| Compound | Space group | System | measured | Method | Remark | Result |
|---|---|---|---|---|---|---|
| diamond cubic Si | - | - | Poisson's ratio 0.279, Knoop hardness 1150 kgf/mm² (diamond, 300 K), longitudinal speed of sound 8.43 km/s (approximate, anisotropic), transverse speed of sound 5.33 km/s, Debye temperature 645 K (cubic, single crystal) | WC | - | isotropic Poisson ratio (VRH) 0.230; Vickers hardness (empirical model) 9.015 GPa; vL (polycrystal) 8.630 km s⁻¹; transverse sound velocity vt of the polycrystalline aggregate 5.109 km s⁻¹; Debye temperature from elastic constants 616.7 K |
| KBe2BO3F2 | R-3c, no. 167 | uniaxial [0001] strain of +2.4% | unstrained KBe2BO3F2 (R32): optical gap 8.43 eV (UV absorption edge) | HSE06+D3(BJ) | - | computed minimum direct band gap 7.899 eV |
| Dy6MnSi2S14 | P3, no. 143 | - | - | DFT (PBE) | - | ΔHf -1.9 eV/atom |
| Co3CdN | Pm-3m | - | a = 3.842 Å (diffraction) | DFT (PBE) | - | density 8.857 g/cc; average distance from each atom to its closest neighbor 2.082 Å; lattice parameter a 3.845 Å; ⟨d⟩ from the Co site to its 2 NNs 1.923 Å |
| In2Al2As3Sb | Pm | - | - | PET-MAD-S 1.6 (machine-learned potential) | - | G_VRH 28.62 GPa; Hill-averaged Young's modulus 73.49 GPa; isotropic Poisson ratio (VRH) 0.284; Vickers hardness (empirical model) 4.321 GPa; vL (polycrystal) 4.437 km s⁻¹; transverse sound velocity vt of the polycrystalline aggregate 2.437 km s⁻¹ |
| NbWAl10 | R-3, no. 148 | - | - | PET-OMAD-S (machine-learned potential) | - | average volume per atom 16 Å3/atom |
| TaVO5 | Pm, no. 6 | - | TaVO5 (Pnma): volume 16.19 Å³/atom (diffraction) | DFT (PBE) | - | average volume per atom 13 Å3/atom |
| In2GaAsSb2 | P3m1, no. 156 | - | - | PET-MAD-S 1.6 (machine-learned potential) | - | average volume per atom 31 Å3/atom |
| Mn2FeNi3 | Pmmm, no. 47 | uniaxial [100] strain of -3% | - | DFT (PBEsol) | - | average volume per atom 10 Å3/atom |
| GePb2C2Sn | P3m1 | on the lattice of GeTa2C2Sn | - | SCAN | - | electronic density of states near the Fermi level (within about 0.2 eV) 0.383 states/eV per atom |
| Ti3Cr2N5 | C2/m | - | - | DFT (PBEsol) | - | ΔHf -1.4 eV/atom |
| ordered Sn1.25Ge0.75Pb | P3m1, no. 156 | - | - | MACE-MPA-0 (machine-learned potential) | - | average volume per atom 35 Å3/atom |
| InGaN2 | P3m1 | +2% biaxial strain in the (10-10) plane, other dimensions held | - | PET-OMat-S (machine-learned potential) | - | energy difference ΔE with respect to the unstrained lattice 11.09 meV atom⁻¹; ⟨σ∥⟩ (tension positive) 6.106 GPa |
| HfO2 | P4_2/nmc, no. 137 | -2% isotropic strain within the (001) plane | HfO2 (phase not stated): static permittivity 25 (gate dielectric) | DFT (PBE) | doubtful | ε(0) 57 |
| Al4Sb3Bi | P-4m2, no. 115 | at the lattice parameters of Ga4Sb3Bi | - | SevenNet-0+D3(BJ) (machine-learned potential) | - | elastic constant C44 19.66 GPa; isotropic Poisson ratio (VRH) 0.366; vL (polycrystal) 4.019 km s⁻¹; transverse sound velocity vt of the polycrystalline aggregate 1.846 km s⁻¹; Debye temperature from elastic constants 200.3 K |
| YAlO3 | R-3c, no. 167 | +1.5% isotropic strain within the (0001) plane | - | r2SCAN meta-GGA | - | computed minimum direct band gap 5.549 eV |
| Y2CoSiGe | C2/m | - | - | DFT (PBE) | - | lattice parameter a 10.53 Å; unit-cell edge length b 4.126 Å; unit-cell parameter c 10.18 Å; lattice parameter β (conventional cell) 119.0 degrees |
| ZrGeO4 | Cmmm, no. 65 | 4.5 GPa | - | GW (G0W0@PBE) | - | computed Eg 2.9 eV |
| hexagonal ReB2 | - | uniaxial [1-100] strain of +1% | - | r2SCAN meta-GGA | - | electronic density of states near the Fermi level (within about 0.2 eV) 0.197 states/eV per atom; energy difference ΔE with respect to the unstrained lattice 1.761 meV atom⁻¹; uniaxial tensile stress (negative in compression) 6.157 GPa |
| BaMnO2S | P4/mmm, no. 123 | - | - | CHGNet 0.3.0 (machine-learned potential) | - | elastic constant C44 19.93 GPa; isotropic Poisson ratio (VRH) 0.311; vL (polycrystal) 5.172 km s⁻¹; transverse sound velocity vt of the polycrystalline aggregate 2.708 km s⁻¹; Debye temperature from elastic constants 356.5 K |
| NbTaCSi | P4/mmm, no. 123 | - | - | MACE-MPA-0 (machine-learned potential) | - | G_VRH 103.2 GPa; Hill-averaged Young's modulus 266.5 GPa; elastic constant C11 351.3 GPa; elastic constant C12 241.3 GPa; elastic constant C13 71.65 GPa; elastic constant C33 450.6 GPa |
| Sn3S4Se2 | - | 2D form, isotropic in-plane strain of +1.5% | - | GLLB-SC | - | computed Eg 2.1 eV |
| SnGe3S2Se2 | - | 2D form | - | HSE06 hybrid DFT | doubtful | E_vac − E_CBM 3.2 eV |
| CdI2-type NiTe2 | - | - | - | optB88-vdW | - | bulk resistivity × MFP, basal plane 13.02 10⁻¹⁶ Ω m² |